Computed values

* Li2SrNb2O7 in Cmcm, -1.5% uniaxial strain along [010], other dimensions held: DFT-PBE calculated electronic band gap 1.81 eV
* Cu3Au-type PtCu₃, at 7.5 GPa: revTPSS calculated electronic band gap 0.00 eV [measured: PtCu3 (ordered L1_2, Pm-3m) at ambient pressure: band gap = 0 eV (metallic, no gap)]
* ThIrAl in P-62m: LAK calculated electronic band gap 0.00 eV
* hexagonal Na3Sb in P63/mmc, +3% uniaxial strain along [1-100]: DFT-r2SCAN calculated electronic band gap 0.91 eV [measured: unstrained Na3Sb (α, P63/mmc): band gap = 1.1 eV]
* trigonal C3 Hf1 Si2 in P3m1: DFT-r2SCAN calculated electronic band gap 0.00 eV
* 4H-SnS₂: HSE06@PBE calculated electronic band gap 1.88 eV [measured: band gap = 2.22 eV (4-layer polytype, optical absorption)]
* SiGe5N8 in I-4, -1% biaxial strain in the (001) plane: HSE06@PBE calculated electronic band gap 3.54 eV
* monoclinic Ge1 Hf1 O8 Si2 in C2/m: GW (G0W0 from PBE) calculated electronic band gap 5.43 eV